Simulation summary

neptunium mononitride (NpN) in Fm-3m by GGA-PBEsol (remark: doubtful) -> elastic constant C12 103.8 GPa
AgZn5 in P-62m by GGA-PBEsol (remark: doubtful) -> elastic constant C12 57.80 GPa
Co3Si in Pm-3m by r²SCAN -> elastic constant C12 148.8 GPa, elastic constant C44 131.1 GPa, largest single-site spin moment (m_max) 1.580 μB, ν (Hill average) 0.318
FePt2Ga in P4/mmm by LDA -> elastic constant C12 208.6 GPa, elastic constant C13 189.9 GPa, elastic constant C33 326.6 GPa, elastic constant C44 79.00 GPa, largest single-site spin moment (m_max) 2.733 μB, m_L (most magnetic element) 0.117 μB
HfPdCoGa in F-43m by r²SCAN -> elastic constant C12 143.5 GPa, elastic constant C44 86.43 GPa, largest single-site spin moment (m_max) 1.654 μB, ν (Hill average) 0.343, longitudinal sound speed in the polycrystalline material 4.614 km/s, aggregate shear-wave velocity V_S 2.253 km/s
MgMnCoPt in F-43m by GGA-PBEsol -> elastic constant C12 135.0 GPa, elastic constant C44 107.9 GPa, largest single-site spin moment (m_max) 3.127 μB, ν (Hill average) 0.309, longitudinal sound speed in the polycrystalline material 4.925 km/s, aggregate shear-wave velocity V_S 2.590 km/s
FePd3 in I4/mmm by GGA-PBEsol -> elastic constant C12 175.6 GPa, elastic constant C13 170.8 GPa, elastic constant C33 263.6 GPa, elastic constant C44 106.5 GPa, largest single-site spin moment (m_max) 3.197 μB, magnetocrystalline anisotropy energy (positive for an easy axis) -0.081 meV per atom; vs experimental value: FePd3 (Cu3Au type, Pm-3m): ordered moment 2.86 μB (for Fe)
manganese monotelluride (MnTe) in P63/mmc by GGA-PBEsol (remark: not the ground state) -> elastic constant C12 36.89 GPa, elastic constant C13 25.93 GPa, elastic constant C33 62.62 GPa, elastic constant C44 41.39 GPa, largest single-site spin moment (m_max) 3.519 μB, ν (Hill average) 0.227; vs experimental value: ordered moment 4.62 μB (for Mn, at 2 K, by neutron diffraction, on a single crystal)
CsTmO2 in R-3m, on the lattice of RbTmO2 by GGA-PBEsol -> elastic constant C12 86.11 GPa, elastic constant C13 74.17 GPa, elastic constant C33 206.3 GPa, elastic constant C44 42.04 GPa, largest single-site spin moment (m_max) 1.796 μB, ν (Hill average) 0.310
TiTaNbCo in F-43m, on the lattice of TiTaMoCo by r²SCAN -> elastic constant C12 117.5 GPa, elastic constant C44 60.43 GPa, largest single-site spin moment (m_max) 0.607 μB, ν (Hill average) 0.323, longitudinal sound speed in the polycrystalline material 5.129 km/s, aggregate shear-wave velocity V_S 2.623 km/s
Rh2CoPb in I4/mmm by GGA-PBEsol -> elastic constant C12 164.6 GPa, elastic constant C13 174.7 GPa, elastic constant C33 262.4 GPa, elastic constant C44 87.33 GPa, largest single-site spin moment (m_max) 1.756 μB, ν (Hill average) 0.360
NbMnNi2 in I4/mmm by r²SCAN -> elastic constant C12 144.7 GPa, elastic constant C13 141.4 GPa, elastic constant C33 309.4 GPa, elastic constant C44 112.1 GPa, largest single-site spin moment (m_max) 3.046 μB, ν (Hill average) 0.311